First-principles data

AlYO3 (P3m1), +1% biaxial strain in the (0001) plane by TPSS → calculated minimum direct band gap 3.262 eV
Na2Zn2O3 (P21/c), -2.4% biaxial strain in the (100) plane by PBEsol+D3(BJ) → calculated minimum direct band gap 1.125 eV
GaAlO3 (R3c, no. 161), -3% (0001) biaxial strain by GW (G₀W₀@PBE) → calculated minimum direct band gap 6.285 eV [lab value: GaAlO3 (alloy, R-3c): band gap = 6.45 eV (film, XPS energy-loss onset)]
Y2HfTiO7 (Cm, no. 8), -3% biaxial (010) strain at constant perpendicular cell length by GW (G₀W₀@PBE) → calculated minimum direct band gap 6.354 eV
Ba2ZrTiO6 (Fm-3m, no. 225), +1% (001) biaxial strain by r2SCAN meta-GGA → calculated minimum direct band gap 2.726 eV
Pb6W2O10Br3Cl (Amm2, no. 38), uniaxial ε_[001] = +2%, ε⊥ = 0 by HSE06@PBE → calculated minimum direct band gap 3.931 eV
Ge3N4 (I-43d) by DFT (PBE) → calculated minimum direct band gap 1.984 eV
rock-salt NaCl, under an applied pressure of 3 GPa by DFT (PBE) → calculated minimum direct band gap 5.373 eV [lab value: NaCl (Fm-3m) at ambient pressure: band gap = 9.0 eV (approximate value)]
Mg2SnGeO6 (R3, no. 146) by HSE06@PBE → calculated minimum direct band gap 5.264 eV
rock-salt AlN by GW (G₀W₀@PBE) → calculated minimum direct band gap 7.164 eV [lab value: AlN (F-43m): smallest direct gap = 5.93 eV (film, spectroscopic ellipsometry)]
MgCdZn2O4 (P3m1, no. 156) by DFT (PBE) → calculated minimum direct band gap 0.587 eV
ordered In0.5Al0.5Sb (R3m, no. 160), under an applied pressure of 8 GPa by GW (G₀W₀@PBEsol) → calculated minimum direct band gap 1.656 eV
ZnV2O6 (C2, no. 5), +2.4% biaxial (001) strain at constant perpendicular cell length by PBE0 (remark: doubtful: this method may have relaxed the cell to another structure than the given one) → calculated minimum direct band gap 4.814 eV [lab value: unstrained ZnV2O6 (C2/m): smallest direct gap = 2.6 eV (powder, diffuse reflectance)]
defect chalcopyrite ZnGa2S4, uniaxial ε_[100] = +1%, ε⊥ = 0 by DFT-LDA → calculated minimum direct band gap 2.149 eV
GeSi2O6 (C222, no. 21) by HSE06+D3(BJ) → calculated minimum direct band gap 6.234 eV
berthierite (FeSb2S4), -0.8% [100] uniaxial strain by r2SCAN meta-GGA (remark: doubtful) → calculated minimum direct band gap 0.988 eV
LaLuTaNbO8 (P2, no. 3) by DFT (PBEsol) → calculated minimum direct band gap 3.688 eV
beta-BiI (C2/m, no. 12), +3.6% biaxial (100) strain at constant perpendicular cell length by r2SCAN+D3(BJ) → calculated minimum direct band gap 0.672 eV [lab value: BiI (C2/m): band gap = 0.14 eV (ARPES on cleaved)]
alpha-quartz SiO2 (P3221, no. 154), +2% [11-20] uniaxial strain by HSE06@PBE → calculated minimum direct band gap 7.906 eV [lab value: unstrained SiO2 (P42/mnm): optical gap = 8.75 eV (single crystal, 290 K, optical absorption threshold)]
BaSrHf2O6 (P4/mmm, no. 123) by PBE0 → calculated minimum direct band gap 6.262 eV
InAlN2 (Pmn21), +3% biaxial strain in the (001) plane by HSE06 hybrid DFT → calculated minimum direct band gap 1.971 eV [lab value: Al0.5In0.5N (alloy, wurtzite, P63mc): optical gap = 2.56 eV (film, sputtered on sapphire, degenerate n-type 10^20-10^21 cm-3, Burstein-Moss shifted)]
ilmenite-type LiAsO3 (R-3, no. 148), -1.6% (0001) biaxial strain by GW (G₀W₀@PBE) → calculated minimum direct band gap 6.761 eV
cubic SrTiO3, +1% [001] uniaxial strain by HSE06 hybrid DFT → calculated minimum direct band gap 3.621 eV [lab value: unstrained SrTiO3 (cubic perovskite, Pm-3m): smallest direct gap = 3.75 eV (Γ-Γ)]
AgAu2N (P4/mmm) by SCAN (remark: doubtful: the gap is so narrow that the bands may be crossed or inverted) → calculated minimum direct band gap 0.626 eV